Calculated properties

DFT-r2SCAN predicts that the (110) surface of MgHfPtPd (space group F-43m) (4.6 Å film) has a computed band gap of 0.00 eV.

HISS gives a (100) slab of Co2Sc2Si (space group Immm, no. 71) (5.6 Å film) a computed band gap of 0.00 eV.

sX-LDA gives a (11-20) slab of ordered Ga0.25Al0.75As0.25Sb0.75 (space group P3m1, no. 156) (10.7 Å film) a computed band gap of 1.31 eV.

DFT-HSE06 gives Co4Ti5W (space group P4/mmm, no. 123) a computed band gap of 0.00 eV.

DFT-HSE06 predicts that ordered Mg0.25Cd0.75Te (space group Pm-3m, no. 221) has a computed band gap of 0.00 eV.

r2SCAN+D3(BJ)-ATM+SOC predicts that a (100) slab of Au3Si2Sr (space group C2/m, no. 12) (7.3 Å film) has a computed band gap of 0.00 eV.

DFT-r2SCAN gives a (010) slab of AsCoTi (space group Pnma, no. 62) (5.5 Å film) a computed band gap of 0.00 eV.

HSE12s predicts that a (11-20) slab of Ga2LaMgNi2 (space group P-3m1, no. 164) (6.3 Å film) has a computed band gap of 0.00 eV.

DFT-PBEsol predicts that ordered Hf0.7Zr0.3 (space group Immm, no. 71) has a computed band gap of 0.00 eV.

DD-RSH-CAM gives Sc2TaNbO8 (space group I-4) a computed band gap of 5.87 eV.

PBEsol+DMFT predicts that a (010) slab of Nb7Ta2 (space group C2/m, no. 12) (7.0 Å film) has a computed band gap of 0.00 eV.

HSEsol predicts that a (010) slab of ordered BeHg0.5Zn0.5S2 (space group Cm, no. 8) (7.3 Å film) has a computed band gap of 3.30 eV.

DFT-HSE06 predicts that a (100) slab of ordered In0.5Al0.5Sb (space group P-4m2, no. 115) (15.7 Å film) has a computed band gap of 1.07 eV.

DFT-r2SCAN predicts that the (001) surface of InGaTe3 (space group P21/c) (11.0 Å film) has a computed band gap of 1.10 eV.

DFT-HSE06 gives ordered SrGaTa0.5Nb0.5O5 (space group P-1, no. 2) a computed band gap of 4.88 eV.

DFT (LDA) predicts that a (11-20) slab of KLiS (space group P63/mmc, no. 194) (4.2 Å film) has a computed band gap of 2.06 eV.

GAM predicts that tungsten telluride (space group P-6m2, no. 187) has a computed band gap of 0.90 eV. As measured, WTe2 (1T' monolayer, Pmn21) has a band gap of 0.06 eV (monolayer, film, ARPES).

DFT-HSE06 gives a (11-20) slab of NSSc2 (space group P63/mmc, no. 194) (5.0 Å film) a computed band gap of 0.00 eV.

OFR2 gives antiperovskite HNa3Te a computed band gap of 3.15 eV.

DFT-PBEsol gives BiCaClO2 (space group P21/m, no. 11) a computed band gap of 3.53 eV.

DFT-HSE06 predicts that a slab cut parallel to the (010) plane of La3RuSn (about 7 Å thick (on the ordered crystal's own axes)) has a computed band gap of 0.00 eV.

DFT-PBEsol predicts that Nb3VO10 (space group P1) (remark: doubtful: it relaxed to a cell whose proportions differ from the given one's by over 8%) has a computed band gap of 1.69 eV.

DFT-HSE06 predicts that Ag2Au6Mn (space group C2/m, no. 12) has a computed band gap of 0.00 eV.

DFT-HSE06 gives Co5Ga6 (space group Immm, no. 71) a computed band gap of 0.00 eV.

DFT-PBEsol gives a (100) slab of AcN4VZn2 (space group I-42m, no. 121) (10.7 Å film) a computed band gap of 0.77 eV.

DFT-HSE06 gives Ba2Br3ClH2 (space group Pm, no. 6) a computed band gap of 5.79 eV.

DFT-HSE06 predicts that BaBi2O6 (space group Fddd, no. 70) has a computed band gap of 2.61 eV. Measurements on BaBi2O6 (P-31m) find an optical gap of 1.93 eV (diffuse reflectance).

DFT-HSE06 gives a (10-10) slab of Au2Cu3In (space group P-62m, no. 189) (8.5 Å film) a computed band gap of 0.00 eV.

HSEsol gives Ca3Ga2Ge2 (space group Immm, no. 71) a computed band gap of 0.00 eV.

DFT-r2SCAN predicts that the (100) surface of Au3InSb2 (space group I4/mmm) (4.0 Å film) has a computed band gap of 0.00 eV.

DFT-r2SCAN predicts that Cu4Hf3Si4 (space group Immm, no. 71) has a computed band gap of 0.00 eV.

PBEsol+D3(BJ) gives a (001) slab of orthorhombic potassium cyanide (space group Pmmn, no. 59) (5.3 Å film) a computed band gap of 5.20 eV.